Computed values

Mn₅Fe₂O₄S₄ in I-4m2, No. 119
functional: r²SCAN
density: 4.04 g/cm³
energy above competing phases: 162 meV/atom
cohesive energy: 4.51 eV/atom

MgZn₂Sb₂ in P-3m1, No. 164, spin-paired calculation
functional: r²SCAN
formation energy: -0.2 eV/atom

K₂AlF₅ (potassium pentafluoroaluminate) in P4/mmm, No. 123
functional: r2SCAN+rVV10
density: 2.66 g/cm³
energy above competing phases: 22 meV/atom
cohesive energy: 4.81 eV/atom
experimental value: K2AlF5 (K2AlF5-2, orthorhombic Pbcn): density = 2.959 g/cm³ (single crystal, 293 K, X-ray density, single-crystal X-ray diffraction)

patronite VS4 in C2/c
functional: r2SCAN+D4
formation energy: -0.7 eV/atom

CrBO₃ (chromium borate) in R-3c, No. 167
functional: r2SCAN+U
shear modulus: 125.2 GPa
Young's modulus: 314 GPa

Li2MgZrO4 in I-4m2
functional: an optimally tuned hybrid with spin-orbit coupling
calculated band gap: 5.7 eV

LiCaN in Pnma
functional: diffusion Monte Carlo on cohesion (with LDA's fixed nodes)
cohesive energy by diffusion Monte Carlo: 3.49 eV per atom

Ta₆Ni₅B₄ in Immm, No. 71
functional: GGA-PBE
volume: 12 Å³/atom

CuVBr₄ in Cmcm, No. 63
functional: r2SCAN+rVV10
formation energy: -0.9 eV/atom

Ca₃YMn₃O₉ in P1, No. 1
functional: r2SCAN+U
formation energy: -2.8 eV/atom

MnFe2O4 in I-4
functional: r2SCAN+U
largest atomic moment: 4.05 μB
magnetisation: 0.60 T
lead of parallel spins over the best other order: -278.8 meV per magnetic atom
experimental value: MnFe2O4 (spinel, Fd-3m): ordered moment = 4.6 μB (for Mn, 4.2 K, tetrahedral A site, neutron diffraction), saturation magnetisation = 0.503 T (298 K)

LiRaTeF in P4/nmm, No. 129
functional: HSE06
calculated band gap: 3.4 eV

Zn2MnI6 in P2/c
functional: r2SCAN+U+rVV10
calculated least direct gap: 2.95 eV

VTcF₇ in Cmmm, No. 65
functional: r2SCAN+U
volume: 13 Å³/atom

RbBF₄ (rubidium tetrafluoroborate) in I-42m, No. 121
functional: DD-r2SCANH with spin-orbit coupling
excess of the least direct gap over the band gap by DD-r2SCANH: 0.00 eV

Sr₃SnSe₄ in P4/mmm, No. 123
functional: r2SCAN+rVV10
magnetic moment: 0.0 μB/atom

TiCoB in Pnma, No. 62
functional: GGA-PBE
shear modulus: 127.5 GPa
Young's modulus: 323 GPa

CsAuSb in Cmcm
functional: HSEsol
calculated band gap: 1.3 eV

Mg₃W₂Cl₁₂ in P-31m, No. 162
functional: r2SCAN+rVV10
largest atomic moment: 1.84 μB
magnetisation: 0.18 T

Na₂O (sodium oxide) in P4/nmm, No. 129
functional: r²SCAN
formation energy: -1.2 eV/atom
experimental value: Na2O (Fm-3m): formation enthalpy = -99 kcal/mol (298 K)

AcCuS₂ in Pnma, No. 62, gap: HSE06, wavelength: 589, thickness: 500
functional: an independent-particle absorption spectrum (r2SCAN, shifted to HSE06's gap)
calculated height of the onset of absorption above the band gap: 0.13 eV
spread of the onset of absorption between polarisations: 0.61 eV
absorption coefficient at 589 nm: 3.10 per μm
limiting solar efficiency of a film 500 nm thick: 26.5 %
refractive index at 589 nm: 2.90
birefringence at 589 nm: 0.308

Cs₂NaAl₃F₁₂ in R-3m, No. 166
functional: r²SCAN
calculated least direct gap: 8.18 eV

Ir₃Ge₇ in Im-3m, No. 229
functional: GGA-PBE
density: 10.63 g/cm³
energy above competing phases: -25 meV/atom
cohesive energy: 5.07 eV/atom
states at Fermi level: 0.14 per eV per atom

ilmenite-type manganese metastannate in R-3, No. 148
functional: GGA-PBE
magnetic moment: 0.0 μB/atom

V₂CoB₆ in P6/mmm, No. 191
functional: GGA-PBE
volume: 8 Å³/atom

MgPt₂Ga in I4/mmm, No. 139
functional: r²SCAN
bulk modulus: 171 GPa

CsLuO₂ in P4/nmm, No. 129
functional: r2SCANh
calculated band gap: 4.2 eV

Hf₇Ni₆Sn₇ in Amm2, No. 38
functional: GGA-PBE
magnetic moment: 0.0 μB/atom

NaTaO₃ (sodium tantalate) in Cmcm, No. 63
functional: r²SCAN
volume: 12 Å³/atom
experimental value: NaTaO3 (Pnma): volume = 11.74 Å³/atom (diffraction)

Rb2Mo4O13 in C2/m
functional: r²SCAN
formation energy: -2.1 eV/atom

Mg₃CoO₄ in I4/mmm, No. 139, double counting: following, kelvin: 600
functional: PBEsol+DMFT at 600 K
magnetic ions' share of the states at the poorer edge of the gap by DMFT, taken as 0 if there is no gap or a wide band sets it: 85 %
mean lasting moment of the Co atoms by DMFT: 2.9 μB

RuAsP in Pmn21
functional: r²SCAN
bulk modulus: 180 GPa